Computed values

Within OFR2, Ga$_{3}$AlP$_{2}$Bi$_{2}$ in No. 156 is found to have a theoretical band-gap energy of 0.0 eV. gadolinium aluminate (GdAlO$_{3}$) in No. 167 was studied in PBEsol, where its theoretical band-gap energy equals 3.1 eV. In the lab, GdAlO3 (Pnma) shows an optical gap of 7.08 eV (host exciton energy). GaAl$_{3}$N$_{4}$ in No. 166 (uniaxial [1$\bar{1}$00] strain of +1.5%) was studied in LDA, where its theoretical band-gap energy equals 2.8 eV. Experiment gives Al0.75Ga0.25N (alloy, wurtzite, P63mc) a band gap of 5.25 eV (film, 300 K, deep-UV photoluminescence). Within HSE06, Al2In3Ga3N8 in P3m1 is found to have a theoretical band-gap energy of 1.4 eV. Ruddlesden-Popper Ba2ZrO4 in I4/mmm (+2% uniaxial strain along [100], other dimensions held) was studied in DD-RSH-CAM, where its theoretical band-gap energy equals 5.8 eV. Within HISS, Sr$_{2}$CaAu$_{3}$Si$_{6}$ in No. 12 is found to have a theoretical band-gap energy of 0.0 eV. beta-MoSi2 in P6222 was studied in HISS, where its theoretical band-gap energy equals 0.7 eV. Within PBEsol, Pt$_{3}$In$_{4}$ in No. 166 (using the Rh$_{3}$In$_{4}$ cell parameters) is found to have a theoretical band-gap energy of 0.0 eV.